ZnInAsSe [R3m, No. 160]; r2SCAN+rVV10, harmonic; lowest wavenumber of the cell-doubling phonons calculated with r2SCAN (negative if imaginary): 35 cm^-1; largest vibrational wavenumber at the Brillouin-zone centre (r2SCAN, LO shift omitted): 237 cm^-1; r2SCAN wavenumber of the lowest Γ-point optical phonon (negative when imaginary): 46 cm^-1; phonon DOS centroid (r2SCAN): 148 cm^-1; zero-point vibrational energy (ZPVE) from the r2SCAN meta-GGA: 27.4 meV atom⁻¹; first phonon bandgap edge ratio f_upper/f_lower from vdW-corrected r2SCAN (1 when no gap exists): 1
BaGa2Sb2O7 [C2, No. 5]; r2SCAN+rVV10; shear modulus G: 19 GPa; Young modulus: 48 GPa
cubic ZnS; GLLB-SC; calculated offset of the lowest direct bandgap above the fundamental bandgap with the GLLB-SC functional: 0.00 eV
MgAl2GeN4 [I-42m, No. 121]; fully quasi-harmonic phonons in HSE06 (with r2SCAN's k-mesh correction); HSE06 fully quasi-harmonic mean linear CTE at 300 K: 3.4 ppm/°C
LiBiSi2O6 [C2/c, No. 15]; HSE06; formation energy from the elements: -2.38 eV/atom
(21-30)-oriented MoFe2 Laves phase surface [P63/mmc, No. 194]; r2SCAN; work function: 4.10 eV
ordered MgTe0.75Se0.25 [Pmn21, No. 31]; an optimally tuned hybrid (PBE-based); tuned short-range exact-exchange mixing parameter: 43.4 %; spread of the Wannier function used for tuning: 2.90 Å²
Hf(SO4)2 [Pnma, No. 62], temperature: 300; HSE06; lattice thermal conductivity along the c axis at 300 K (BTE, HSE06): 1.20 W m⁻¹ K⁻¹
ordered Sr0.25Ca0.75O [R-3m, No. 166]; r2SCAN, at 300 K with vibrations; vibrationally corrected r²SCAN volume at 300 K: 14.81 Å³/atom
Ti2ZnAl [P4/mmm]; r2SCAN; largest site-resolved magnetic moment: 0.86 μB; μ_0M_s: 0.00 T; magnitude of the spin polarization at the Fermi level: 0.00 %; lowest energy among non-FM spin configurations, referenced to FM: -23 meV per magnetic atom
lithiotantite (LiTa3O8); HSE06; formation energy from the elements: -2.89 eV/atom
chlormanganokalite (K4MnCl6); Boltzmann equation in r2SCAN (remark: without scattering by spins); r2SCAN Boltzmann-transport lattice thermal conductivity anisotropy (highest/lowest direction) at 300 K: 1.35; lowest directional κ_L at 300 K (r2SCAN, phonon BTE): 0.56 W m⁻¹ K⁻¹; average κ_L (r2SCAN, 300 K): 0.63 W m⁻¹ K⁻¹
TiNb2C2 [R-3m], (01-15) surface; PBEsol; γ_surf: 2.37 J/m²
KMn3O6 [C2/c, No. 15]; r2SCAN+U; bulk modulus B_0: 60 GPa
(1 0 2)-oriented ZnAlSbTe surface [Pmm2, No. 25]; r2SCAN+rVV10 (remark: may be polar); γ_surf: 0.68 J/m²
(3 1 0)-oriented Ta6Nb5 surface [C2/m, No. 12]; r2SCAN+rVV10; work function: 4.06 eV
Hf4MoIr3 [Im-3m], (321) surface; r2SCAN; γ_surf: 2.37 J/m²
(0 4 1)-oriented Pd5ZnAl2 surface [Pbam, No. 55]; r2SCAN+rVV10; γ_surf: 1.81 J/m²
Zr3SnO8 [P1, No. 1]; r2SCAN; volume per atom: 11.9 Å³/atom
(0001)-oriented Sn2S3 surface [P-3m1, No. 164]; r2SCAN+rVV10; work function: 5.21 eV; vs lab value: Sn2S3 (Pnma): work function 3.97 eV (single crystal, 300 K, XPS secondary electron cutoff)
MgAl2Ge2 [P-3m1]; r2SCAN; shear modulus G: 38 GPa; Young modulus: 96 GPa
chalcopyrite ZnSnP2 [I-42d]; r2SCAN; electron–phonon contribution to dE_g/dT near 300 K (r2SCAN phonons, no thermal expansion): -0.299 meV/K
Fe2Co2Al7 [I4/mmm, No. 139]; r2SCAN; volume per atom: 12.3 Å³/atom
hexagonal ZnTe [P63mc, No. 186]; r2SCAN; a-axis lattice thermal conductivity at 300 K (r2SCAN, phonon BTE): 15.67 W m⁻¹ K⁻¹; b-axis κ_l at T = 300 K obtained by solving the BTE with the r²SCAN functional: 15.67 W m⁻¹ K⁻¹; lattice thermal conductivity along the c axis at 300 K (BTE, r2SCAN): 16.20 W m⁻¹ K⁻¹; phonon mean free path at 50% cumulative lattice thermal conductivity at 300 K (BTE, r2SCAN): 286.2 nm; lattice contribution to the thermal conductivity at 300 K (directional average, single isotope per element, r2SCAN + BTE): 16.42 W m⁻¹ K⁻¹; four-phonon scattering fraction for heat-carrying modes at 300 K from the Boltzmann transport equation with r2SCAN: 19.3 %; vs lab value: ZnTe (F-43m): thermal conductivity 13.21 W/(m K) (295 K, photopyroelectric diffusivity and effusivity); ZnTe (cubic, F-43m): thermal conductivity 18 W/(m K) (300 K)